When Au substituting for Pb in CsPbCl2Br in Cmmm (1 in 6) is calculated with HSE06, the calculated largest gap near EF is 2.281 eV and the calculated occupied-unoccupied gap is 0.000 eV. In the lab, undoped CsPbCl2Br (alloy, Pnma) shows a band gap of 2.88 eV.
When a BaSr2O3(1 0 0) slab in Immm, orthorhombic (thickness t = 9.2 Å) is calculated with r2SCAN, the IP is 2.96 eV.
We ran HSE06 on the (110) surface of Ni2GaSi in P4/mmm (5.9 Å film) and found that its E_vac − EF is 4.88 eV.
When the (010) surface of Hg3Zn2Se2Te3 in Cm (8.7 Å film) is calculated with r2SCAN, the IP is 5.37 eV.
When tungsten at the molybdenum position (W_Mo) in Chevrel-phase Mo6BiSe8 (substituted fraction x = 1/12) is calculated with MS-PBEl (remark: doubtful: it includes the strain energy of another functional's geometry), the substitution energy is 0.56 eV.
When a neutral bismuth vacancy (V_Bi) in Sc6PtBi2 in P31m, trigonal (27-site supercell, all Δμ = 0 relative to the elemental phases) is calculated with MACE-MPA-0 (machine-learned potential), the E_form is 3.04 eV.
When iridium at the platinum position (Ir_Pt) in Ca7CuPt2O12 in C2, monoclinic (substituted fraction x = 1/4) is calculated with r2SCAN, the lattice constant a is 9.130 angstrom, the lattice parameter b is 9.323 angstrom, the lattice constant c is 6.481 angstrom, the mean distance between the dopant and its 6 nearest neighbours is 2.015 angstrom and the relative variation of the volume per atom is -0.121 %.
We ran PBEsol on a BaSr2Mg2In2(11-20) slab in R-3m, rhombohedral (thickness t = 13.0 Å) and found that its density of electronic states g(E) within roughly 0.2 eV on either side of the Fermi level is 0.888 states/eV per atom.